{"formula": "orthorhombic AlIn", "sg": "No. 38", "xc": "GAM", "D(E) averaged from about 0.4 eV below to about 0.4 eV above EF [states/eV per atom]": 0.452, "energy difference ΔE with respect to the Pmma ordered configuration [meV/atom]": 27.64}
{"formula": "Hf₃TeSeS₄", "case": "two-dimensional structure", "xc": "rSCAN", "theoretical band gap [eV]": 1.15}
{"formula": "RuGaCl6", "sg": "R-3", "case": "+1.5% biaxial strain in the (0001) plane", "xc": "HSE06", "atomic volume [Å³/atom]": 21.4}
{"formula": "C2H5N7O4", "sg": "P21/c", "xc": "r²SCAN+rVV10", "atomic volume [Å³/atom]": 9.0, "measured": "volume 9.37 Å³/atom (153 K, diffraction)"}
{"formula": "cubic Ti₆Al₂O", "sg": "No. 225", "xc": "SevenNet-0 (machine-learned potential)", "atomic volume [Å³/atom]": 15.0}
{"formula": "Lu3Zn4Si2", "sg": "P-62m", "xc": "OFR2", "D(E) averaged from about 0.2 eV below to about 0.2 eV above EF [states/eV per atom]": 0.345}
{"formula": "orthorhombic BaSrAg₂PSb", "sg": "No. 44", "case": "in the BaSrAg₂AsSb lattice", "xc": "r2SCAN", "D(E) averaged from about 0.4 eV below to about 0.4 eV above EF [states/eV per atom]": 0.057}
{"formula": "Cu2Sb-type manganese aluminum germanide", "sg": "No. 129", "case": "(001)-plane biaxial strain: -1.5%", "xc": "SevenNet-l3i5 (machine-learned potential)", "atomic volume [Å³/atom]": 14.6, "measured": "unstrained MnAlGe (P4/nmm): volume 15.15 Å³/atom (diffraction)"}